Simulation summary

| compound | space group | case | experimental value | method | result |
|---|---|---|---|---|---|
| InNbS4 | R-3m | - | - | PBEsol | lattice parameter a 4.310 angstrom; lattice parameter c 22.14 angstrom; crystallographic density Dx 4.700 g/cc; mean nearest-neighbour distance 2.548 angstrom; minimum first-shell distance around In 2.759 angstrom; distance from indium to the furthest atom in its first coordination sphere 2.759 angstrom |
| FeCoNi | Amm2, #38 | (001)-plane biaxial strain: -1.5% | - | PBEsol | lattice parameter a 3.983 angstrom; unit-cell edge length b 2.414 angstrom; lattice parameter c 13.08 angstrom; crystallographic density Dx 9.167 g/cc; mean nearest-neighbour distance 2.412 angstrom; minimum first-shell distance around Ni 2.414 angstrom |
| YSc2InN4 | P2/m, #10 | (001)-plane biaxial strain: +2.25% | - | PBEsol | lattice parameter a 5.739 angstrom; unit-cell edge length b 3.343 angstrom; lattice parameter c 5.640 angstrom; crystallographic density Dx 5.729 g/cc; mean nearest-neighbour distance 2.295 angstrom; minimum first-shell distance around N 2.255 angstrom |
| Gd2Ag2Pb | P4/mbm | - | - | PBE+U | lattice parameter a 8.222 angstrom; lattice parameter c 3.787 angstrom |
| RbZnFeF6 | Imma, #74 | - | - | PBE+U | lattice parameter a 7.320 angstrom; unit-cell edge length b 7.522 angstrom; lattice parameter c 10.60 angstrom |
| CSi7 | Pm, #6 | uniaxial strain ∥ [100]: -3% | - | r2SCAN | lattice parameter a 5.854 angstrom; unit-cell edge length b 3.637 angstrom; lattice parameter c 6.363 angstrom; crystallographic density Dx 2.557 g/cc; mean nearest-neighbour distance 2.119 angstrom; minimum first-shell distance around C 1.911 angstrom |
| cubic perovskite SrSnO3 | - | under an applied pressure of 10 GPa | SrSnO3 (perovskite, Pnma) at ambient pressure: density = 6.434 g/cm³ (from unit-cell volume) | r2SCAN | lattice parameter a 3.996 angstrom; crystallographic density Dx 6.620 g/cc; mean nearest-neighbour distance 2.163 angstrom; minimum first-shell distance around Sr 2.825 angstrom; distance from strontium to the furthest atom in its first coordination sphere 2.825 angstrom; volumetric change -5.158 % |
| high-temperature tetragonal NbPO5 | - | (001)-plane biaxial strain: -1% | - | PBE | lattice parameter a 6.416 angstrom; lattice parameter c 4.251 angstrom; crystallographic density Dx 3.870 g/cc; mean nearest-neighbour distance 1.599 angstrom; minimum first-shell distance around O 1.536 angstrom; distance from oxygen to the furthest atom in its first coordination sphere 1.756 angstrom |
| Cs2LiBiCl6 | Fm-3m | at 4 GPa | - | PBEsol | lattice parameter a 10.07 angstrom; crystallographic density Dx 4.519 g/cc; mean nearest-neighbour distance 2.656 angstrom |
| HfSnS2Se2 | P3m1, #156 | (0001)-plane biaxial strain: -4.5% | - | PBE+D3(BJ) | lattice parameter a 3.536 angstrom; lattice parameter c 12.26 angstrom; crystallographic density Dx 6.496 g/cc; mean nearest-neighbour distance 2.568 angstrom; minimum first-shell distance around Se 2.647 angstrom; distance from selenium to the furthest atom in its first coordination sphere 2.648 angstrom |
| Dy2Fe12P7 | P-6, #174 | - | - | PBE | lattice parameter a 8.949 angstrom; lattice parameter c 3.642 angstrom |
| B2 ScRu | Pm-3m, #221 | (111)-plane biaxial strain: +3% | unstrained ScRu (B2, Pm-3m): density = 7.4 g/cm³; unstrained ScRu (Pm-3m): a = 3.203 Å (diffraction) | PBEsol | lattice parameter a 3.202 angstrom; crystallographic density Dx 7.400 g/cc; mean nearest-neighbour distance 2.663 angstrom; minimum first-shell distance around Sc 2.663 angstrom; distance from scandium to the furthest atom in its first coordination sphere 2.809 angstrom; out-of-plane strain normal to (111) -2.950 % |
| GeBiSbTe4 | C2/m | -1.6% biaxial strain in the (001) plane | - | PBEsol | lattice parameter a 26.01 angstrom; unit-cell edge length b 4.193 angstrom; lattice parameter c 7.561 angstrom; crystallographic density Dx 7.409 g/cc; mean nearest-neighbour distance 2.974 angstrom; minimum first-shell distance around Sb 2.985 angstrom |
| B20 CoGe | - | under an applied pressure of 5 GPa | CoGe (Ni3Sn4 type, C2/m) at ambient pressure: density = 8.24 g/cm³ (pycnometric); CoGe (cubic B20 (FeSi type), P213) at ambient pressure: a = 4.639 Å (300 K, powder x-ray diffraction) | PBE | lattice parameter a 4.585 angstrom; crystallographic density Dx 9.064 g/cc; mean nearest-neighbour distance 2.369 angstrom; minimum first-shell distance around Ge 2.369 angstrom; distance from germanium to the furthest atom in its first coordination sphere 2.844 angstrom; volumetric change -2.902 % |
| β-InSe | P6_3/mmc, #194 | - | a = 4, c = 16.62 Å (β, exfoliated flakes, X-ray diffraction), density = 5.55 g/cm³ (hexagonal) | PBE+D3(BJ) | lattice parameter a 4.020 angstrom; lattice parameter c 16.71 angstrom; crystallographic density Dx 5.504 g/cc; mean nearest-neighbour distance 2.655 angstrom |
| Cd2ZnS3 | C2, #5 | - | - | PBEsol | lattice parameter a 12.68 angstrom; unit-cell edge length b 5.649 angstrom; lattice parameter c 8.012 angstrom; crystallographic density Dx 4.719 g/cc; mean nearest-neighbour distance 2.391 angstrom; conventional unit cell angle β 108.7 ° |